{"formula": "Ni2In-type MnCoGe", "case": "+2.4% biaxial strain in the (10-10) plane", "xc": "r2SCAN", "density of states within about 0.2 eV of the Fermi level [states/eV per atom]": 0.375, "spin polarisation near the Fermi level [%]": -0.06, "largest spin moment on one atom [μB]": 3.710, "energy relative to the unstrained cell [meV/atom]": 10.48, "mean in-plane stress, positive in tension [GPa]": 5.386, "lab value": "MnCoGe (hexagonal Ni2In-type, P63/mmc): ordered moment = 2.4 μB (for Mn, NMR)"}
{"formula": "Mg₆S₅Se", "sg": "C2/m", "xc": "PBEsol", "density [g/cm³]": 2.984, "mean distance to the nearest neighbour [Å]": 2.577, "lattice constant a [Å]": 6.404, "lattice constant b [Å]": 11.09, "lattice constant c [Å]": 6.402, "β of the conventional cell [°]": 109.5}
{"formula": "Mo2Ga2C", "sg": "P63/mmc", "xc": "PET-OMAD-S (machine-learned potential)", "elastic constant C44 [GPa]": 23.66, "Poisson's ratio (Hill average)": 0.364, "longitudinal speed of sound in a polycrystal [km/s]": 4.854, "transverse speed of sound in a polycrystal [km/s]": 2.243, "elastic Debye temperature [K]": 310.9}
{"formula": "ordered Sn₁.₅Ge₀.₅C", "sg": "Cm", "xc": "LDA", "volume [Å³ per atom]": 18.5}